Simulation summary

Experimentally, Cu2ZnSnSe4 (I-4) has a band gap of 1.0 eV (kesterite, approximate value). hybrid DFT (HSE06) predicts that kesterite CZTSe has a theoretical E<sub>g</sub> of 0.79 eV.

HSE12s predicts that orthorhombic Ti<sub>2</sub>Ru<sub>2</sub>C<sub>3</sub>N in Cmmm has a theoretical E<sub>g</sub> of 0.00 eV.

HISS gives triclinic KCdSbI<sub>5</sub>Br in P1 a theoretical E<sub>g</sub> of 3.33 eV.

HSEsol gives tetragonal BaAu<sub>2</sub>Ga<sub>2</sub> in I4/mmm a theoretical E<sub>g</sub> of 0.00 eV.

hybrid DFT (HSE06) gives Pd2CuIn in P4/mmm a theoretical E<sub>g</sub> of 0.00 eV.

HSE12s gives Nb2PdSi2 in Immm a theoretical E<sub>g</sub> of 0.00 eV.

hybrid DFT (HSE06) predicts that rhombohedral BaIn<sub>2</sub>PbCl<sub>6</sub> in R3 (on the lattice of SrIn2PbCl6) has a theoretical E<sub>g</sub> of 3.97 eV.

hybrid DFT (HSE06) predicts that orthorhombic Hf<sub>3</sub>ZrAu<sub>4</sub>Al<sub>4</sub> in Imm2 has a theoretical E<sub>g</sub> of 0.00 eV.

Measurements on MgO (magnesia, Fm-3m) find a band gap of 7.8 eV. M08-HX predicts that MgO in P3m1 has a theoretical E<sub>g</sub> of 8.06 eV.

In the lab, unstrained SnS2 (CdI2 type, P-3m1) shows a band gap of 2.21 eV (single crystal, 300 K, indirect, allowed transitions, optical absorption). SCAN+rVV10 gives 2H-tin disulfide in P-3m1 (+2.4% shear strain between [0001] and [11-20]) a theoretical E<sub>g</sub> of 1.71 eV.

TPSSh gives orthorhombic TiSi<sub>2</sub>C<sub>3</sub> in Pmm2 a theoretical E<sub>g</sub> of 1.83 eV.

In the lab, unstrained Ir (Fm-3m) shows a band gap of 0 eV (a metal, no gap). hybrid DFT (HSE06) predicts that iridium (Ir) (+1.6% biaxial strain in the (111) plane) has a theoretical E<sub>g</sub> of 0.00 eV.

PBEsol+DMFT gives Co4CuAgAl2 in Cmmm (+4.5% biaxial strain in the (001) plane) a theoretical E<sub>g</sub> of 0.00 eV.

hybrid DFT (HSE06) predicts that tetragonal SrInAlTe<sub>4</sub> in P4/nbm has a theoretical E<sub>g</sub> of 1.49 eV.

DFT (PBEsol) predicts that cubic Cd<sub>2</sub>C in Fm-3m has a theoretical E<sub>g</sub> of 0.00 eV.

OFR2 gives rhombohedral Au<sub>3</sub>InSnBi in R3 a theoretical E<sub>g</sub> of 0.00 eV.